| Formula | Space group | Case | Method | Remark | Work function [eV] | experimental value |
|---|---|---|---|---|---|---|
| FeCl₂ | No. 136 | (1 0 0) facet, 11.9 Å thick film | LDA | not the ground state | 5.71 | - |
| ZrTi₂N₃ | No. 71 | (0 0 1) facet, 9.2 Å thick film | GGA-PBEsol | - | 3.42 | - |
| NbMo | No. 65 | (1 0 0) facet, 9.7 Å thick film | GGA-PBE | - | 3.72 | - |
| CaLaCd₂ | - | (110)-oriented film, ~11 Å thick | GGA-PBE | - | 2.33 | - |
| NiAs-type CrSb | No. 194 | (112̄0) facet, 3.9 Å thick film | GGA-PBE | - | 5.05 | - |
| Fe₂Co | - | (010)-oriented film, approx. thickness: 8 Å, orientation: {110} (parent cubic basis), substitution: Ru for outermost Fe | LDA | - | 5.39 | - |
| BaSr4 | R-3m | (0001) surface, 17.2 Å film | r²SCAN | - | 2.57 | - |
| AlFe₂Si | No. 225 | (1 1 0) facet, 5.9 Å thick film | GGA-PBE | doubtful | 4.83 | - |
| NiCuAl₃ | No. 156 | (112̄0) facet, 8.1 Å thick film | LDA | - | 4.85 | - |
| B2 NiAl | Pm-3m | (110) surface, 8.2 Å film | GGA-PBEsol | - | 4.85 | work function 4.81 eV (CsCl structure (B2), (110) face, photoemission low-energy cutoff) |
| Zr₂IrAuSn₂ | No. 160 | (112̄0) facet, 11.3 Å thick film | GGA-PBE | - | 4.21 | - |
| Co₃Mn | No. 221 | (1 1 1) facet, 3.9 Å thick film | GGA-PBE | doubtful | 4.84 | - |
| ordered Nb₀.₅Ta₀.₅Mo | No. 225 | (1 1 0) facet, 9.0 Å thick film | GGA-PBEsol | - | 4.59 | - |
| Co₂PtPd | No. 47 | (1 1 0) facet, 6.5 Å thick film | GGA-PBE | - | 5.05 | - |
| TiNbN₂ | No. 156 | (112̄0) facet, 8.0 Å thick film | GGA-PBEsol | - | 3.23 | - |
| 4H-Ag | P63/mmc | (0001) surface, 16.9 Å film | GGA-PBE | - | 4.40 | Ag (Fm-3m): work function 4.31 eV (zero-temperature intercept of linear fit in T) |